formula & space group & system & theory & result & measured \\
\hline
zinc-blende BAs & - & -1.6% biaxial strain parallel to (111) & PBEsol & lattice parameter a 4.724 Å; theoretical density 5.402 g/cc; mean nearest-neighbor separation 2.040 Å; shortest center-to-vertex distance in the As coordination polyhedron 2.040 Å; longest As–neighbour distance in the first coordination sphere 2.062 Å; perpendicular strain ε$_{⊥}$ along the (111) normal 0.393 % & unstrained BAs (F-43m): a = 4.777 Å, density 5.22 g/cm³ \\
w-InN & - & -0.8% biaxial strain parallel to (0001) & PBEsol & lattice parameter a 3.512 Å; unit-cell parameter c 5.757 Å; theoretical density 6.956 g/cc; mean nearest-neighbor separation 2.151 Å; shortest center-to-vertex distance in the In coordination polyhedron 2.151 Å; longest In–neighbour distance in the first coordination sphere 2.163 Å & unstrained InN (P63mc): a = 3.54, c = 5.7 Å, density 6.88 g/cm³ \\
ScGaN$_{2}$ & R$\bar{3}$m & under 16 GPa & PBEsol & lattice parameter a 3.046 Å; unit-cell parameter c 14.44 Å; theoretical density 6.127 g/cc; mean nearest-neighbor separation 2.117 Å; shortest center-to-vertex distance in the Sc coordination polyhedron 2.160 Å; longest Sc–neighbour distance in the first coordination sphere 2.160 Å & - \\
half-Heusler MgNiSb & F$\bar{4}$3m & - & PBEsol & lattice parameter a 6.013 Å; theoretical density 6.257 g/cc; mean nearest-neighbor separation 2.604 Å & a = 6.048 Å (cubic fluorite-like) \\
Ag & Fm$\bar{3}$m & - & PBEsol & lattice parameter a 4.054 Å; theoretical density 10.75 g/cc; mean nearest-neighbor separation 2.867 Å; shortest Ag nearest-neighbor distance 2.867 Å & a = 4.09 Å (fcc), density 10.5 g/cm³ (cubic close-packed) \\
ScPd & Pm$\bar{3}$m & - & PBEsol & lattice parameter a 3.268 Å; theoretical density 7.202 g/cc; mean nearest-neighbor separation 2.830 Å; average distance between Pd and its 8 nearest neighbours 2.830 Å & a = 3.283 Å (CsCl type) \\
MgHgS$_{2}$ & P$\bar{4}$m2 & -2% biaxial strain parallel to (001) & PBEsol & lattice parameter a 4.031 Å; unit-cell parameter c 5.829 Å; theoretical density 5.067 g/cc; mean nearest-neighbor separation 2.463 Å; shortest center-to-vertex distance in the Hg coordination polyhedron 2.538 Å; longest Hg–neighbour distance in the first coordination sphere 2.538 Å & - \\
LuRu & Pm$\bar{3}$m & - & PBEsol & lattice parameter a 3.288 Å; theoretical density 12.89 g/cc; mean nearest-neighbor separation 2.848 Å; average distance between Lu and its 8 nearest neighbours 2.848 Å & a = 3.329 Å (diffraction) \\
rhombohedral LaAlO$_{3}$ & - & under 8 GPa & PBEsol & lattice parameter a 5.291 Å; unit-cell parameter c 12.91 Å; theoretical density 6.811 g/cc; mean nearest-neighbor separation 1.997 Å; shortest center-to-vertex distance in the Al coordination polyhedron 1.875 Å; longest Al–neighbour distance in the first coordination sphere 1.875 Å & LaAlO3 (pseudocubic perovskite, R-3c) at ambient pressure: a = 3.792 Å (single crystal, pseudocubic cell), density 6.51 g/cm³ (single crystal, 298 K) \\
L12 TaCo$_{3}$ & - & - & r²SCAN & lattice parameter a 3.602 Å; theoretical density 12.71 g/cc; mean nearest-neighbor separation 2.547 Å & a = 3.647 Å (α, Cu3Au type, metastable phase, X-ray diffraction), density 12.25 g/cm³ (α, Cu3Au type, X-ray density, metastable phase, X-ray diffraction) \\
zinc-blende ZnS & F-43m & at 3 GPa & PBEsol & lattice parameter a 5.290 Å; theoretical density 4.372 g/cc; mean nearest-neighbor separation 2.291 Å; shortest center-to-vertex distance in the Zn coordination polyhedron 2.291 Å; longest Zn–neighbour distance in the first coordination sphere 2.291 Å; ΔV/V -3.382 % & ZnS (cubic, F-43m) at ambient pressure: a = 5.409 Å; ZnS (zinc blende, F-43m) at ambient pressure: density 4.1 g/cm³ (average for mineral) \\
rock-salt TiN & Fm-3m & at 1.5 GPa & PBEsol & lattice parameter a 4.197 Å; theoretical density 5.559 g/cc; mean nearest-neighbor separation 2.099 Å; shortest center-to-vertex distance in the Ti coordination polyhedron 2.099 Å; longest Ti–neighbour distance in the first coordination sphere 2.099 Å; ΔV/V -0.488 % & TiN (cubic, Fm-3m) at ambient pressure: density 5.4 g/cm³ (293 K); TiN (rock salt, Fm-3m) at ambient pressure: a = 4.24 Å (300 K) \\
Li & Im$\bar{3}$m & - & PBEsol & lattice parameter a 3.435 Å; theoretical density 0.569 g/cc; mean nearest-neighbor separation 2.974 Å; average distance between Li and its 8 nearest neighbours 2.974 Å & a = 3.5 Å (bcc, 298 K), density 0.534 g/cm³ (bc cubic, 293 K) \\
Ba$_{2}$ZnN$_{2}$ & I4/mmm & - & r²SCAN & lattice parameter a 4.170 Å; unit-cell parameter c 12.94 Å; theoretical density 5.431 g/cc; mean nearest-neighbor separation 2.148 Å & a = 4.152, c = 13.055 Å (diffraction) \\
AlB2-type HfB$_{2}$ & P6/mmm & -2.4% strain applied along the [0001] axis & PBEsol & lattice parameter a 3.142 Å; unit-cell parameter c 3.365 Å; theoretical density 11.55 g/cc; mean nearest-neighbor separation 2.034 Å; shortest center-to-vertex distance in the B coordination polyhedron 1.814 Å; longest B–neighbour distance in the first coordination sphere 1.814 Å & unstrained HfB2 (ZrB2 type, hexagonal, P6/mmm): a = 3.141, c = 3.47 Å (X-ray diffraction); unstrained HfB2 (hexagonal, P6/mmm): density 11.2 g/cm³ (theoretical density) \\
Ca$_{2}$ZnN$_{2}$ & I4/mmm & +1.6% biaxial strain parallel to (001) & PBEsol & lattice parameter a 3.607 Å; unit-cell parameter c 12.39 Å; theoretical density 3.576 g/cc; mean nearest-neighbor separation 2.034 Å; shortest center-to-vertex distance in the Zn coordination polyhedron 1.822 Å; longest Zn–neighbour distance in the first coordination sphere 1.822 Å & unstrained Ca2ZnN2 (I4/mmm): a = 3.583, c = 12.658 Å (powder X-ray diffraction) \\
Ti2CS & P63/mmc & - & PBEsol & lattice parameter a 3.165 Å; unit-cell parameter c 11.15 Å; theoretical density 4.802 g/cc; mean nearest-neighbor separation 2.224 Å; shortest center-to-vertex distance in the S coordination polyhedron 2.479 Å; longest S–neighbour distance in the first coordination sphere 2.479 Å & a = 3.209, c = 11.21 Å (Ti4C2S2 type, 298 K), density 4.62 g/cm³ (theoretical density from lattice parameters) \\
Al$_{2}$PSb & P$\bar{4}$m2 & +1.5% strain applied along the [001] axis & PBEsol & lattice parameter a 4.081 Å; unit-cell parameter c 5.901 Å; theoretical density 3.492 g/cc; mean nearest-neighbor separation 2.474 Å; shortest center-to-vertex distance in the P coordination polyhedron 2.426 Å; longest P–neighbour distance in the first coordination sphere 2.426 Å & - \\
BaAlSiH & P3m1 & - & PBEsol & lattice parameter a 4.299 Å; unit-cell parameter c 5.073 Å; theoretical density 3.955 g/cc; mean nearest-neighbor separation 2.140 Å; average distance between Si and its 3 nearest neighbours 2.512 Å & a = 4.309 Å (powder) \\
hexagonal close-packed Y & - & - & PBEsol & lattice parameter a 3.598 Å; unit-cell parameter c 5.562 Å; theoretical density 4.736 g/cc; mean nearest-neighbor separation 3.471 Å & a = 3.648, c = 5.732 Å (hcp), density 4.47 g/cm³ (hcp, 293 K) \\
rock-salt CaO & Fm-3m & at 10 GPa & PBEsol & lattice parameter a 4.653 Å; theoretical density 3.698 g/cc; mean nearest-neighbor separation 2.326 Å; shortest center-to-vertex distance in the O coordination polyhedron 2.326 Å; longest O–neighbour distance in the first coordination sphere 2.326 Å; ΔV/V -7.089 % & CaO (Fm-3m) at ambient pressure: density 3.32 g/cm³ (theoretical density); CaO (cubic, Fm-3m) at ambient pressure: a = 4.81 Å (powder, 298 K, X-ray diffraction) \\
CsCl-type TiRu & - & - & PBEsol & lattice parameter a 3.046 Å; theoretical density 8.751 g/cc; mean nearest-neighbor separation 2.638 Å & a = 3.06 Å (CsCl type) \\
Ge2STe & R3m & +0.75% biaxial strain in the (0001) plane & rev-vdW-DF2 & lattice parameter a 4.042 Å; unit-cell parameter c 20.33 Å; theoretical density 5.280 g/cc; mean nearest-neighbor separation 2.719 Å; shortest center-to-vertex distance in the S coordination polyhedron 2.616 Å; longest S–neighbour distance in the first coordination sphere 2.616 Å & - \\
InAlP$_{2}$ & P3m1 & - & PBEsol & lattice parameter a 3.999 Å; unit-cell parameter c 6.586 Å; theoretical density 3.710 g/cc; mean nearest-neighbor separation 2.412 Å & - \\
1T-LiTiS$_{2}$ & - & - & PBEsol & lattice parameter a 3.383 Å; unit-cell parameter c 6.156 Å; theoretical density 3.237 g/cc; mean nearest-neighbor separation 2.465 Å; shortest center-to-vertex distance in the Li coordination polyhedron 2.532 Å; longest Li–neighbour distance in the first coordination sphere 2.532 Å & a = 3.435, c = 6.18 Å (filled CdI2 type) \\
wurtzite ZnO & - & - & PBEsol & lattice parameter a 3.237 Å; unit-cell parameter c 5.225 Å; theoretical density 5.698 g/cc; mean nearest-neighbor separation 1.973 Å; shortest center-to-vertex distance in the O coordination polyhedron 1.973 Å; longest O–neighbour distance in the first coordination sphere 1.980 Å & a = 3.25, c = 5.21 Å (wurtzite, 300 K), density 5.7 g/cm³ (wurtzite, 300 K) \\
fcc Ca & Fm-3m & - & PBEsol & lattice parameter a 5.455 Å; theoretical density 1.640 g/cc; mean nearest-neighbor separation 3.857 Å; shortest center-to-vertex distance in the Ca coordination polyhedron 3.857 Å; longest Ca–neighbour distance in the first coordination sphere 3.857 Å & a = 5.57 Å, density 1.55 g/cm³ (α, 300 K) \\
KF & Fm-3m & at 15 GPa & PBEsol & lattice parameter a 4.883 Å; theoretical density 3.314 g/cc; mean nearest-neighbor separation 2.442 Å; shortest center-to-vertex distance in the K coordination polyhedron 2.442 Å; longest K–neighbour distance in the first coordination sphere 2.442 Å; ΔV/V -21.43 % & KF (cubic, Fm-3m) at ambient pressure: density 2.48 g/cm³ (298 K); KF (sodium chloride structure, Fm-3m) at ambient pressure: a = 5.33 Å (298 K) \\
α-quartz SiO2 & P3121 & +1.2% uniaxial strain along [0001] & PBEsol & lattice parameter a 4.954 Å; unit-cell parameter c 5.519 Å; theoretical density 2.551 g/cc; mean nearest-neighbor separation 1.621 Å; shortest center-to-vertex distance in the Si coordination polyhedron 1.621 Å; longest Si–neighbour distance in the first coordination sphere 1.625 Å & unstrained SiO2 (quartz, P3121): a = 4.91, c = 5.394 Å; unstrained SiO2 (β-quartz (low-temperature form, trigonal), P3121): density 2.65 g/cm³ (293 K) \\
Li$_{2}$PdO$_{2}$ & Immm & - & PBEsol & lattice parameter a 2.998 Å; lattice constant b 3.764 Å; unit-cell parameter c 9.103 Å; theoretical density 4.924 g/cc; mean nearest-neighbor separation 1.949 Å; shortest center-to-vertex distance in the O coordination polyhedron 1.928 Å & a = 2.975, b = 3.74, c = 9.354 Å (diffraction, on the paper's own axes), density 4.85 g/cm³ (Li2CuO2 type, single crystal, X-ray density, single-crystal X-ray diffraction) \\
CdO & Fm$\bar{3}$m & +0.75% biaxial strain parallel to (111) & PBEsol & lattice parameter a 4.701 Å; theoretical density 8.211 g/cc; mean nearest-neighbor separation 2.351 Å; shortest center-to-vertex distance in the Cd coordination polyhedron 2.351 Å; longest Cd–neighbour distance in the first coordination sphere 2.351 Å; perpendicular strain ε$_{⊥}$ along the (111) normal -0.819 % & unstrained CdO (cubic, Fm-3m): density 8.15 g/cm³ (298 K); unstrained CdO (sodium chloride structure, Fm-3m): a = 4.69 Å (298 K) \\
AlBPSb & P3m1 & under 6 GPa & PBEsol & lattice parameter a 3.676 Å; unit-cell parameter c 6.234 Å; theoretical density 4.336 g/cc; mean nearest-neighbor separation 2.118 Å; shortest center-to-vertex distance in the P coordination polyhedron 1.957 Å; longest P–neighbour distance in the first coordination sphere 1.957 Å & - \\